Task: estimate the PBEsol result for caesium hydroxide (Cmc21, no. 36).
Answer: computed energy gap 3.92 eV

As measured, CsCu2I3 (Cmcm) has a volume of 35.30 Å³/atom (diffraction).
Task: estimate the PBE+D3 result for CsCu2I3 (Cmcm, no. 63).
Answer: volume per atom 33.7 Å^3/atom

Experimentally, TaC (Fm-3m) has a volume of 11.04 Å³/atom (diffraction).
Task: estimate the SCAN result for rock-salt tantalum(IV) carbide (Fm-3m, no. 225).
Answer: volume per atom 11.0 Å^3/atom

In experiments on O18Pb2Se5V3 (orthorhombic), the band gap is 3.14 eV.
Task: estimate the CAM-B3LYP result for O18Pb2Se5V3 (Pnma, no. 62) (using the r2SCAN+U-optimized structure).
Answer: computed energy gap 7.28 eV

Experimentally, Ni2SnZr (Fm-3m) has a volume of 15.38 Å³/atom (diffraction).
Q: What does LAK give for L21 Ni2SnZr?
A: The volume per atom is 16.1 Å^3/atom.

Measurements on BaIrO3 (3C) find a Debye temperature of 335 K (calorimetric, low-temperature specific heat).
Task: estimate the r²SCAN+rVV10 result for BaIrO3 (Pm-3m).
Answer: longitudinal sound velocity 5.48 km s⁻¹, transverse sound velocity 2.86 km s⁻¹ and Debye temp. 406 K

Task: estimate the rev-vdW-DF2 result for Cr2AlC MAX phase (P63/mmc).
Answer: spin contribution to the Cr magnetic moment 0.43 μ_B and spin contribution to the C magnetic moment 0.02 μ_B

Q: What does BEEF-vdW give for cubic spinel cadmium indium oxide?
A: The ΔEf is -1.46 eV per atom.

Q: What does vdW-DF2 give for Nd3Te4 (I-43d, no. 220) (remark: 4f moments left out)?
A: The net spin moment is 0.00 Bohr magnetons per atom.

As measured, BaSO4 (Pnma) has a = 8.881, b = 5.454, c = 7.157 Å (293 K, diffraction, on the paper's own axes).
Q: What does PBEsol give for barium sulphate (Pnma, no. 62)?
A: The a is 8.847 Å, the lattice parameter b is 5.419 Å and the c lattice constant is 7.133 Å.

When Hf3Si2 (P4/mbm) is measured, a = 7 Å (U3Si2 type).
Q: What does BLYP give for Hf3Si2 (P4/mbm, no. 127)?
A: The a is 7.091 Å and the c lattice constant is 3.733 Å.

Experimentally, In2O3 (Ia-3) has an electronic permittivity of 4.5.
Task: estimate the revPBE result for bixbyite diindium trioxide (Ia-3, no. 206).
Answer: electronic dielectric constant 5.04

Task: estimate the vdW-DF3-opt2 result for disodium trititanate (P21/m, no. 11) (remark: without LO-TO splitting).
Answer: highest optical phonon frequency at Γ 886 cm-1

Q: What does HSEsol give for Ba2V2Te2O11 (P21/m)?
A: The computed Eg (direct) is 4.64 eV.

Measurements on Ca3Fe2O12Si3 (Ia-3d) find a volume of 10.95 Å³/atom (200 K, diffraction).
Q: What does vdW-DF3-opt2 give for Ca3Fe2O12Si3 (Ia-3d, no. 230)?
A: The volume per atom is 11.0 Å^3/atom.

Q: What does PBE give for monoclinic zinc tungsten oxide?
A: The longitudinal sound velocity is 4.90 km s⁻¹, the transverse sound velocity is 2.29 km s⁻¹ and the Debye temp. is 334 K.

When GeMn3 (P63/mmc) is measured, the ordered moment is 2.4 μB (D0_19, for Mn, 77 K, composition Mn3.4Ge).
Q: What does PBE0 give for hexagonal GeMn3?
A: The spin contribution to the Mn magnetic moment is 4.28 μ_B.

When Al (Fm-3m) is measured, the volume is 16.60 Å³/atom (diffraction).
Q: What does r²SCANh give for Al (Fm-3m)?
A: The volume per atom is 15.8 Å^3/atom.

Task: estimate the PBEsol result for B11 AuTi.
Answer: ΔEf -0.47 eV per atom

Task: estimate the vdW-DF2 result for AsCV2 (P63/mmc, no. 194).
Answer: volume per atom 12.8 Å^3/atom

Measurements on AlP (F-43m) find a Debye temperature of 687 K (300 K).
Task: estimate the PBEsol result for cubic aluminum monophosphide.
Answer: longitudinal sound velocity 7.92 km s⁻¹, transverse sound velocity 4.41 km s⁻¹ and Debye temp. 530 K

In the lab, CdS (P63mc) shows a zone-centre TO phonon of 235 cm⁻¹ (wurtzite, single crystal, E1).
Task: estimate the PBE+D3 result for wurtzite cadmium monosulfide (P63mc, no. 186) (remark: the highest polar mode's).
Answer: Γ-point TO mode frequency 235 cm-1

In experiments on MnFe2O4 (Fd-3m), the bulk modulus is 185 GPa (spinel).
Task: estimate the HSEsol result for jacobsite (manganous ferrite).
Answer: bulk modulus K 185 GPa

Measurements on CaO (Fm-3m) find a C44 of 81 GPa (NaCl type, single crystal, 298 K).
Task: estimate the revPBE result for rock-salt burnt lime (Fm-3m, no. 225).
Answer: elastic tensor component C33 181 GPa, elastic tensor component C44 74.1 GPa and elastic tensor component C66 74.1 GPa